First-principles data

Crystal	Space group	System	experiment	Theory	Remark	Result
Ru7Ni3	Amm2	+1.6% biaxial strain in the (100) plane	-	DFT-PBE	-	unit-cell edge length a 4.209 angstrom; unit-cell parameter b 2.733 angstrom; lattice parameter c 23.11 angstrom; ρ 11.04 g/cm^3; avg. NN distance r$_{NN}$ 2.604 angstrom; d$_{min}$(Ni–first shell) 2.559 angstrom
ordered Sn$_{0.25}$Ge$_{0.75}$Se	Pm	uniaxially strained by -2% along [100]	-	HSE06@PBE	-	calculated minimum vertical band gap 1.265 eV
BaZrO$_{2}$I$_{2}$	P4mm	-	-	DFT-PBE	-	m$_{e}$* 0.67 m0
AlB$_{3}$N$_{4}$	Pmm2	-	-	PBE+D3(BJ)	-	volume per atom 9.8 Å³/atom
AgCu$_{2}$Sn	Amm2	+1.5% (100) biaxial strain, out-of-plane dimension fixed	-	DFT-PBEsol	-	avg. NN distance r$_{NN}$ 2.693 angstrom; d$_{min}$(Cu–first shell) 2.607 angstrom; distance from copper to the furthest atom in its first coordination sphere 3.137 angstrom
Mg$_{2}$SnSe$_{2}$Te	P3m1	at 1.5 gigapascals	-	HSE06@PBE	-	calculated minimum vertical band gap 1.565 eV
Ta$_{2}$W$_{2}$S$_{5}$Se$_{3}$	Cm	-	-	PBE+D3(BJ)	-	d$_{min}$(Ta–first shell) 2.443 angstrom; distance from tantalum to the furthest atom in its first coordination sphere 2.595 angstrom
tetrataenite (NiFe)	-	-	volume 11.49 Å³/atom (diffraction)	SevenNet-0 (machine-learned potential)	-	volume per atom 11.3 Å³/atom
zincblende CdS	-	uniaxially strained by +1.5% along [111]	unstrained CdS (F-43m): volume 24.81 Å³/atom (diffraction)	Stillinger-Weber (force field)	-	volume per atom 25.1 Å³/atom
MnFePtNi	Pmmm	+2% (100) biaxial strain	-	DFT-PBE	not the ground state	near-Fermi-level density of states (DOS, window half-width ≈ 0.2 eV) 1.111 states/eV per atom; degree of spin polarisation around E$_{F}$ 21.32 %; maximum atom-resolved spin moment 2.740 μ_B
CsPbI2Br	Pmmm	started as Pmmm	-	WC	-	calculated band gap 2.03 eV
rocksalt LiH	-	uniaxially strained by -1.6% along [111]	-	DFT-PBEsol	-	strain energy 0.834 meV/atom; σ$_{uniaxial}$ (tensile > 0) -1.641 GPa
TaC	P-6m2	constrained to the TaN lattice	-	DFT-PBEsol	-	near-Fermi-level density of states (DOS, window half-width ≈ 0.2 eV) 0.716 states/eV per atom; ⟨v$_{F}$⟩ 4.185 10⁵ m/s
SnBiSbS4	-	sheet	-	DFT-PBEsol	doubtful	electron affinity (EA) 5.28 eV
FePdCo$_{2}$	I4/mmm	+2.4% (001) biaxial strain	-	WC	-	near-Fermi-level density of states (DOS, window half-width ≈ 0.2 eV) 1.069 states/eV per atom; ⟨v$_{F}$⟩ 3.045 10⁵ m/s; degree of spin polarisation around E$_{F}$ -71.81 %; maximum atom-resolved spin moment 2.800 μ_B
AgCu$_{2}$Al	P3m1	at 5 gigapascals	-	DFT-PBEsol	-	volume per atom 13.1 Å³/atom
BaB$_{2}$ZrO$_{6}$	R-3	+2% (0001) biaxial strain, out-of-plane dimension fixed	-	DFT-PBEsol	-	m$_{e}$* 1.10 m0
cubic perovskite YAlO$_{3}$	Pm-3m	-	-	DFT-r2SCAN	-	calculated minimum vertical band gap 4.038 eV
Ba$_{2}$ZrGeO$_{6}$	I4/mmm	constrained to the Ba$_{2}$ZrPbO$_{6}$ lattice	-	HSE06@PBE	-	calculated minimum vertical band gap 4.161 eV
MnPtIn	P6$_{3}$/mmc	-	-	DFT-PBEsol	-	total magnetic moment per atom 1.31 μ_B/atom
CoWP	Pnma	-	-	DFT-PBE	-	volume per atom 12.2 Å³/atom
Ti$_{4}$H$_{5}$	P-42m	-3% (001) biaxial strain	-	DFT-PBE	-	strain along the (001) plane normal 3.449 %
ordered Sc$_{0.5}$Al$_{0.5}$N	P3m1	-	-	DFT-PBE	without LO-TO splitting	top zone-centre optical mode 654 1/cm
Cu	Fm-3m	-	volume 11.50 Å³/atom (diffraction)	optB88-vdW	-	volume per atom 12.2 Å³/atom